Computed values

rock-salt NaBr (Fm-3m)
functional: revPBE
isotropic shear modulus: 9.73 GPa
isotropic Young's modulus: 24.3 GPa
ν (polycrystalline): 0.248
C11: 29.9 GPa
C12: 9.1 GPa
C13: 9.1 GPa
observed: shear modulus = 11.6 GPa, Young's modulus = 30 GPa (polycrystal, 298 K), Poisson's ratio = 0.264 (isotropic average of measured elastic constants), C11 = 39.7 GPa (NaCl type, single crystal, 298 K), C12 = 9.7 GPa (rock-salt, single crystal, 293 K)

stannite-type copper cobalt tin sulfide
functional: B3LYP
calculated smallest direct band-gap energy Eg,dir: 1.84 eV

forsterite (Mg2SiO4) (Pnma)
functional: BEEF-vdW
isotropic shear modulus: 75.2 GPa
isotropic Young's modulus: 185 GPa
ν (polycrystalline): 0.232
C11: 181 GPa
C12: 61.6 GPa
C13: 57.9 GPa
observed: shear modulus = 79.8 GPa (α (olivine), polycrystal, 298 K, ultrasonic interferometry), Young's modulus = 201 GPa (orthorhombic, polycrystal, 293 K, isotropic average from single-crystal data), Poisson's ratio = 0.242 (forsterite)

RhAs3 (Im-3)
functional: r²SCAN
binding energy per atom relative to free atoms: 3.99 eV per atom

NdAlGe (I41md, No. 109)
functional: PBE0
V/N: 22.1 Å^3/atom

YAG (YAG) (Ia-3d, No. 230)
functional: PBE+D3
calculated smallest direct band-gap energy Eg,dir: 4.59 eV
observed: band gap = 6.6 eV (garnet)

Heusler Rh2CuSn
functional: GGA-PBE
formation enthalpy: -0.33 eV per atom

chalcopyrite zinc germanium phosphide (I-42d, No. 122)
functional: revTPSS
calculated smallest direct band-gap energy Eg,dir: 1.32 eV
observed: smallest direct gap = 2.37 eV (chalcopyrite, 298 K)

B2 LaMg (Pm-3m, No. 221)
functional: vdW-DF-cx
V/N: 30.2 Å^3/atom
observed: volume = 31.05 Å³/atom (diffraction)

alpha-lanthanum
functional: MS2
magnetization M: 0.00 Bohr magnetons per atom

cubic BaSnO3 (Pm-3m)
functional: r2SCANh
εs: 17.4
observed: static permittivity = 18 (cubic perovskite)

orthorhombic chrome carbide
functional: RPBE
isotropic shear modulus: 164 GPa
isotropic Young's modulus: 417 GPa
ν (polycrystalline): 0.272
C11: 463 GPa
C12: 207 GPa
C13: 218 GPa
observed: shear modulus = 182 GPa (polycrystal, ultrasonic interferometry), Young's modulus = 385 GPa (orthorhombic), Poisson's ratio = 0.22 (orthorhombic)

spinel cobalt(II,III) oxide
functional: PBE+U
remark: the highest polar mode's
TO phonon frequency at Γ: 636 cm-1

wittichenite (BiCu3S3)
functional: r2SCAN0
V/N: 19.6 Å^3/atom
observed: volume = 19.26 Å³/atom (diffraction)

Bi2Ge3O9 (P63/m)
functional: optB88-vdW
C33: 79.6 GPa
C44: 27.6 GPa
C66: 41.9 GPa

zirconium triiodide (Pmmn, No. 59)
functional: HSE
a-axis length: 6.706 Å
unit-cell parameter b: 13.702 Å
c: 7.987 Å
observed: a = 6.679, b = 12.594, c = 7.292 Å (293 K, diffraction, on the paper's own axes)